Calculated properties

* As$_{2}$Mn$_{2}$O$_{7}$ [C2/c, monoclinic]: r2SCAN+U shear modulus G 42 GPa, Young's modulus E 112 GPa
* La6Ga2Ge [P-62m]: r2SCAN shear modulus G 16 GPa, Young's modulus E 42 GPa
* Co$_{2}$GeMn$_{2}$Ni$_{2}$Sn [Pmmm, orthorhombic]: r2SCAN shear modulus G 82 GPa, Young's modulus E 212 GPa
* Pd4Cu3Al9 [P-3m1]: r2SCAN shear modulus G 51 GPa, Young's modulus E 136 GPa
* Ba$_{2}$Cu$_{21}$Mg$_{14}$Pt$_{8}$ [R-3m, rhombohedral]: r2SCAN shear modulus G 31 GPa, Young's modulus E 81 GPa
* CCaY$_{2}$ [R-3m, rhombohedral]: r2SCAN shear modulus G 18 GPa, Young's modulus E 47 GPa
* Au$_{3}$Er$_{3}$Sb$_{4}$ [I-43d, cubic]: r2SCAN shear modulus G 44 GPa, Young's modulus E 113 GPa
* bismuthinite (Bi$_{2}$S$_{3}$): r2SCAN+D4 shear modulus G 17 GPa, Young's modulus E 45 GPa; vs observed: Young's modulus 41.5 GPa
* CaGa$_{2}$Ni$_{2}$Sm [P4mm, tetragonal]: r2SCAN shear modulus G 34 GPa, Young's modulus E 86 GPa
* Hf5ZrC6 [C2/m]: r2SCAN shear modulus G 191 GPa, Young's modulus E 453 GPa
* Ag$_{3}$Au$_{5}$Pt$_{4}$ [P-62m, hexagonal]: r2SCAN shear modulus G 41 GPa, Young's modulus E 113 GPa
* CuBe2 [Fd-3m]: r2SCAN shear modulus G 141 GPa, Young's modulus E 320 GPa